First-principles data

KScPuBr6 [P-31c] by HSE06 -> theoretical minimum direct band gap 1.00 eV
monoclinic BiAuSnTe₃ [P2₁/m] by r2SCAN+rVV10 -> theoretical minimum direct band gap 0.85 eV, theoretical SOC-corrected band gap 0.42 eV
monoclinic La₄Al₂O₉ [P2₁/c] by r2SCAN -> theoretical minimum direct band gap 4.89 eV
monoclinic ordered Zr₀.₅Ti₀.₅I₃ [C2/m] by HSE06 -> theoretical minimum direct band gap 1.41 eV, theoretical SOC-corrected band gap 1.35 eV
YAgO3 [Pbcm] by r2SCAN -> theoretical minimum direct band gap 1.80 eV
monoclinic Na₃Al(PO₄)₂ [C2/m] by HSE06 -> theoretical minimum direct band gap 7.12 eV, theoretical SOC-corrected band gap 6.73 eV
orthorhombic PrMnO₃ [Pnma] by HSE06 (remark: 4f levels left out) -> theoretical minimum direct band gap 1.35 eV; vs expt.: band gap 1.0 eV (perovskite, 30 K, pump-probe reflectance action spectrum)
trigonal CsHgAl₂I₈ [P3̄] by HSE06 -> theoretical minimum direct band gap 0.81 eV, theoretical SOC-corrected band gap 0.68 eV
orthorhombic KH₂SCl [Pmma] by HSE06 -> theoretical minimum direct band gap 5.70 eV, theoretical SOC-corrected band gap 5.66 eV
tetragonal Sr₃AlO₄F [I4/mcm] by HSE06 -> theoretical minimum direct band gap 6.31 eV, theoretical SOC-corrected band gap 5.92 eV
rhombohedral PaNF [R3̄m] by HSE06 -> theoretical minimum direct band gap 0.65 eV
tetragonal Cs₂SrSnO₄ [I4̄] by HSE06 -> theoretical minimum direct band gap 4.25 eV, theoretical SOC-corrected band gap 4.22 eV, theoretical E_g^dir (with SOC) 4.22 eV
trigonal SrAlSnH [P3m1] by HSE06 -> theoretical minimum direct band gap 1.67 eV, theoretical SOC-corrected band gap 0.87 eV, theoretical E_g^dir (with SOC) 1.66 eV
SrLaCuSe3 [Pnma] by r2SCAN+rVV10 -> theoretical minimum direct band gap 1.36 eV
triclinic KTcBr₅ [P1̄] by HSE06 -> theoretical minimum direct band gap 1.83 eV
Sc2(CN2)3 [C2/m] by HSE06 -> theoretical minimum direct band gap 3.31 eV, theoretical SOC-corrected band gap 2.90 eV